{"formula": "AlBP2", "sg": "#31", "xc": "PBE0", "calculated smallest direct gap [eV]": 2.177}
{"formula": "calcium zinc bromide CaZnBr2", "sg": "#166", "xc": "DFT (r2SCAN)", "effective mass of electrons [m_0]": 0.57}
{"formula": "calcium cadmium zinc telluride CaCd2ZnTe4", "sg": "#160", "xc": "SevenNet-l3i5+D3(BJ) (machine-learned potential)", "lowest optical phonon frequency at Γ (imaginary shown as negative) [cm^-1]": 13.31}
{"formula": "tantalum ruthenium silicide TaRu5Si4", "sg": "#123", "case": "P = 4 GPa", "xc": "SCAN+rVV10", "calculated E_gap [eV]": 0.00}
{"formula": "Y-Sc-Ga compound YScGa", "sg": "#129", "xc": "mBEEF", "mean atomic volume [Å3/atom]": 24.4}
{"formula": "La-Ir-Ga compound LaIr2Ga2", "sg": "#139", "xc": "r2SCAN+SOC", "formation energy from the elements [eV/atom]": -0.80}
{"formula": "ZnTa2O6", "sg": "Imm2", "xc": "DFT (r2SCAN)", "static dielectric constant ε_0": 85.5, "experiment": "ZnTa2O6 (Pbcn): static permittivity = 37.6 (ceramic, microwave frequency)"}
{"formula": "RuNO2F6", "sg": "#65", "xc": "optPBE-vdW", "remark": "doubtful", "hole effective mass m_h* harmonically averaged over directions [m_0]": 6.067}
{"formula": "Co-W compound CoW", "sg": "#221", "case": "in the unit cell of CoFe", "xc": "DFT (r2SCAN)", "net spin moment [μ_B/atom]": 1.06}
{"formula": "Ca2IrO3", "sg": "Immm", "xc": "hybrid DFT (HSE06)", "calculated E_gap [eV]": 0.00}
{"formula": "Fe-Rh-In compound FeRh2In", "sg": "#123", "case": "P = 12 GPa", "xc": "DFT (r2SCAN)", "remark": "without LO-TO splitting", "top zone-centre optical mode [cm^-1]": 268}
{"formula": "ZrSnSe2Te2", "sg": "#6", "xc": "rVV10", "mean atomic volume [Å3/atom]": 30.3}
{"formula": "lithium thorium bromide Li2ThBr6", "sg": "#162", "xc": "HSE06+D3(BJ)", "remark": "without LO-TO splitting", "top zone-centre optical mode [cm^-1]": 260}
{"formula": "Ca-Y-Pt compound CaYPt2", "sg": "#123", "xc": "OFR2", "electronic DOS in a window of about ±0.2 eV centered on the Fermi energy [states/eV per atom]": 0.422, "average Fermi velocity [10⁵ m/s]": 7.018}
{"formula": "ordered HfSi0.5Ge0.5", "sg": "#31", "xc": "hybrid DFT (HSE06)", "mean atomic volume [Å3/atom]": 17.6}
{"formula": "Ca4H5F3", "sg": "#215", "xc": "r2SCANh", "calculated E_gap [eV]": 4.53}
{"formula": "In2SSe2", "sg": "R-3m", "xc": "rVV10", "mean atomic volume [Å3/atom]": 25.4}
{"formula": "W4Cu", "sg": "I4/m", "xc": "PET-OMAD-S (machine-learned potential)", "formation energy from the elements [eV/atom]": 0.29}
{"formula": "Mg-Ni compound Mg2Ni", "sg": "#140", "xc": "DFT (PBEsol)", "elastic tensor component C44 [GPa]": 32.59, "intraband plasma frequency ω_p (isotropic average) [eV]": 4.444, "Drude ħω_p (ab-plane component) [eV]": 4.805, "Drude plasma energy ħω_p along the c axis [eV]": 3.618, "direction-averaged resistivity scaling figure of merit (ρ_0λ) [10⁻¹⁶ Ω m²]": 14.92, "(ρλ)_ab [10⁻¹⁶ Ω m²]": 12.94}
{"formula": "P2Te2O7", "sg": "#12", "xc": "DFT (r2SCAN)", "mean atomic volume [Å3/atom]": 15.5}
{"formula": "W-Nb-Rh compound WNb2Rh3", "sg": "#123", "xc": "r2SCAN+rVV10", "mean atomic volume [Å3/atom]": 15.1}
{"formula": "Ti2TaWN4", "sg": "I4/mmm", "xc": "DFT (PBEsol)", "formation energy from the elements [eV/atom]": -1.26}
{"formula": "potassium lithium titanium telluride K2Li2TiTe4", "sg": "#21", "xc": "DFT (r2SCAN)", "formation energy from the elements [eV/atom]": -1.15}
{"formula": "CaCu2SiS4", "sg": "#121", "xc": "HLE16", "calculated smallest direct gap [eV]": 3.049}
{"formula": "Cu5Ag", "sg": "P2/m", "xc": "EAM (force field)", "mean atomic volume [Å3/atom]": 13.0}
{"formula": "La-Cu-Al compound La2CuAl3", "sg": "#156", "xc": "DFT (PBEsol)", "elastic tensor component C33 [GPa]": 51.14, "elastic tensor component C44 [GPa]": 48.80, "intraband plasma frequency ω_p (isotropic average) [eV]": 2.875, "Drude ħω_p (ab-plane component) [eV]": 3.102, "direction-averaged resistivity scaling figure of merit (ρ_0λ) [10⁻¹⁶ Ω m²]": 21.97, "(ρλ)_ab [10⁻¹⁶ Ω m²]": 18.95}
{"formula": "Mg-Mo-Pt compound MgMo2Pt3", "sg": "#123", "xc": "MS-B86bl", "formation energy from the elements [eV/atom]": -0.48}
{"formula": "Cd4Hg2S3TeSe2", "sg": "Cm", "xc": "DFT (r2SCAN)", "remark": "doubtful: the gap is so narrow that the bands may be inverted", "hole effective mass m_h* harmonically averaged over directions [m_0]": 0.157}
{"formula": "Mg5SeTe4", "sg": "I-4m2", "case": "-3% biaxial strain in the (001) plane, other dimensions held", "xc": "HSEsol", "calculated E_gap [eV]": 3.07}
{"formula": "indium bismuth tantalum oxide InBiTa2O8", "sg": "#2", "xc": "DFT (r2SCAN)", "maximum zone-centre phonon frequency ω_max of the modelled cell [cm^-1]": 871.9}
{"formula": "In3GaP2As2", "sg": "#8", "xc": "SCAN+rVV10", "formation energy from the elements [eV/atom]": -0.31}
{"formula": "CaAl2Si2-type BaCd2As2", "case": "P = 2 GPa", "xc": "mBEEF", "calculated E_gap [eV]": 0.69, "experiment": "BaCd2As2 (CaAl2Si2-type trigonal, P-3m1) at ambient pressure: band gap = 0.4 eV (ceramic, four-probe electrical resistivity versus temperature)"}